DFT results

| Formula | Space group | Case | Theory | Remark | Result | expt. |
|---|---|---|---|---|---|---|
| InTe | - | (001) film, t ≈ 9 Å, outermost In atoms replaced with Cd | AM05 | - | density of states within about 0.2 eV of the Fermi level 0.395 states/eV per atom | - |
| Mn2FeCo5 | I4/mmm | - | PBEsol | - | volume 11.1 Å³/atom | - |
| ordered In0.6Al0.4P0.4As0.6 | Cm | neutral As-site vacancy (site 2 of 3), supercell size: 30 atoms | PBEsol | doubtful | net spin moment of the cell 0.333 μB; largest spin moment on one atom 0.023 μB | - |
| BN | P-6m2 | sheet, 5 monolayers | PBE0@PBE | - | ionization potential 6.96 eV | - |
| Hf3S3Te2Se | P31m | - | PBE+D3(BJ) | - | lattice constant a 6.431 Å; lattice constant c 6.181 Å; density 7.244 g/cm³; mean distance to the nearest neighbour 2.622 Å; mean spacing of the layers 6.181 Å | - |
| ordered Hf0.5Zr0.5SiO4 | I-4m2 | Ti dopant on a Si site (site 1 of 2), 1 in every 6 substituted | LAK | doubtful: it includes the strain energy of another functional's geometry | substitution energy 0.15 eV | - |
| CuPt-ordered In0.5Ga0.5Sb | - | (11-20) facet, t_film = 6.8 Å | MACE-MPA-0 (machine-learned potential) | - | surface energy 0.39 J/m2 | - |
| SnSi5C6 | P3m1 | neutral Si-site vacancy (site 5 of 5), 36-atom host supercell, chemical potentials taken from the elemental phases | PBE | - | formation energy 7.00 eV | - |
| TaSiC2 | P3m1 | (11-20) facet, t_film = 9.7 Å | PBEsol | doubtful: it includes the strain energy of another functional's geometry | surface energy 2.06 J/m2 | - |
| LaRhSi3 | I4mm | (100) facet, t_film = 8.5 Å | PBEsol | - | computed band gap 0.00 eV | bulk LaRhSi3 (I4mm): band gap = 0 eV (a metal, no gap) |
| ordered Sn0.5Si0.5O2 | P-42_1m | neutral O-site vacancy (3-fold site), supercell size: 24 atoms | LDA | - | computed widest gap near the Fermi level 1.910 eV; computed gap between filled and empty levels 1.910 eV | - |
| Ga2AsBr | R3m | -0.5% biaxial strain in the (0001) plane, indexed on the ordered cell | rev-vdW-DF2 | - | lattice constant a 4.024 Å; lattice constant c 24.02 Å | - |